When Sn2CuAg (space group Pnnm, orthorhombic) is calculated with GGA-PBEsol, the ΔHf is -0.01 eV/atom.

When InScYN3 (space group P-3m1, trigonal) (P-3m1 order with 0% unlike pairs) is calculated with PET-OMAD-S (machine-learned potential), the ΔHf is -1.24 eV/atom.

We ran RPBE on ordered Sn0.5Ge0.25Si0.25 (space group P3m1, trigonal) and found that its ΔHf is 0.11 eV/atom.

When PbBi2Ba (space group P4/mmm, tetragonal) is calculated with GGA-PBEsol, the ΔHf is -0.51 eV/atom.

We ran WC on InAlO3 (space group Cm) (remark: doubtful: it includes the strain energy of another functional's geometry) and found that its ΔHf is -2.20 eV/atom.

When In3GaSb4 (space group R3m) is calculated with revTPSS (remark: doubtful: it includes the strain energy of another functional's geometry), the ΔHf is -0.03 eV/atom.

When Ti2ZrBa3O9 (space group P-3m1, trigonal) is calculated with GGA-PBEsol, the ΔHf is -3.27 eV/atom.

When GaNaSeTe (space group P4mm, tetragonal) is calculated with LDA, the ΔHf is -0.40 eV/atom.

We ran MACE-MPA-0 (machine-learned potential) on tantalum(IV) oxide (TaO2) (space group I41/amd, tetragonal) and found that its ΔHf is -2.75 eV/atom.

We ran PET-OMAD-S+D3(BJ) (machine-learned potential) on magnesium tin nitride (MgSnN2) (space group I-42d, tetragonal) and found that its ΔHf is -0.54 eV/atom.

We ran GGA-PBE on Al3CoPr5Nd3 (space group P63mc, hexagonal) and found that its ΔHf is -0.20 eV/atom.

We ran LAK on WGe2SiO8 (space group P3, trigonal) (remark: doubtful: it includes the strain energy of another functional's geometry) and found that its ΔHf is -2.06 eV/atom.

We ran GGA-PBE on In2Ni3Pd3Sb2 (space group Pmm2, orthorhombic) (remark: doubtful: it includes the strain energy of another functional's geometry) and found that its ΔHf is -0.20 eV/atom.

When ordered Cs0.5Rb0.5AlCl3 (space group F-43m, cubic) is calculated with r²SCAN, the ΔHf is -1.71 eV/atom.

We ran rev-vdW-DF2 on ordered Hf0.5Ti0.5N (space group P4/mmm, tetragonal) and found that its ΔHf is -2.01 eV/atom.

We ran GGA-PBEsol on SnSSe (space group P2/m, monoclinic) (remark: doubtful: it includes the strain energy of another functional's geometry) and found that its ΔHf is -0.40 eV/atom.

When Al2CuRh (space group Fm-3m, cubic) is calculated with GGA-PBEsol, the ΔHf is -0.63 eV/atom.

When ordered AlSb0.5P0.5 (space group Ima2, orthorhombic) is calculated with PBEsol+D3(BJ) (remark: doubtful: it includes the strain energy of another functional's geometry), the ΔHf is -0.20 eV/atom.

We ran GGA-PBE on Pb3ZrHf2O9 (space group Cmm2) and found that its ΔHf is -2.49 eV/atom.

When Pb2CGe (space group P3m1) is calculated with PBE+D3(BJ) (remark: doubtful: it includes the strain energy of another functional's geometry), the ΔHf is 1.01 eV/atom.

We ran PBE+D3(BJ) on Sb3Ga2P4As (space group R3m) (remark: doubtful: it includes the strain energy of another functional's geometry) and found that its ΔHf is 0.16 eV/atom.

We ran SevenNet-0 (machine-learned potential) on PbSiO4 (space group F-43m, cubic) and found that its ΔHf is -1.59 eV/atom.

When Fe4B3 (space group C2/c, monoclinic) is calculated with PET-OMat-S (machine-learned potential), the ΔHf is -0.31 eV/atom.

When Ti2Se (space group P-3m1, trigonal) is calculated with MS2 (remark: doubtful: it includes the strain energy of another functional's geometry), the ΔHf is -0.69 eV/atom.

We ran r²SCAN on ZrAl2BaO6 (space group P4/mmm, tetragonal) and found that its ΔHf is -3.22 eV/atom.

When ordered Zr0.5Ti0.5O2 (space group P21, monoclinic) is calculated with TPSS (remark: doubtful: it includes the strain energy of another functional's geometry), the ΔHf is -3.26 eV/atom. As measured, ZrTiO4 (alloy, Pbcn) has a formation enthalpy of -2024 kJ/mol (298 K, oxide-melt solution calorimetry).

We ran r²SCAN on cubic Hf3N4 (space group I-43d) and found that its ΔHf is -1.90 eV/atom.

We ran GGA-PBE on LiNa2Te3 (space group Cmcm, orthorhombic) (remark: doubtful: it includes the strain energy of another functional's geometry) and found that its ΔHf is -0.70 eV/atom.

We ran rev-vdW-DF2 on Al2In5N7 (space group C2, monoclinic) (remark: doubtful: it includes the strain energy of another functional's geometry) and found that its ΔHf is -0.43 eV/atom.

When HgSTe4 (space group Pmmn, orthorhombic) is calculated with r²SCAN (remark: doubtful), the ΔHf is 0.16 eV/atom.

When CrNbZrN3 (space group Imm2, orthorhombic) is calculated with SevenNet-0 (machine-learned potential), the ΔHf is -0.99 eV/atom.

When AgAuSn (space group I4mm) is calculated with GGA-PBEsol, the ΔHf is -0.09 eV/atom.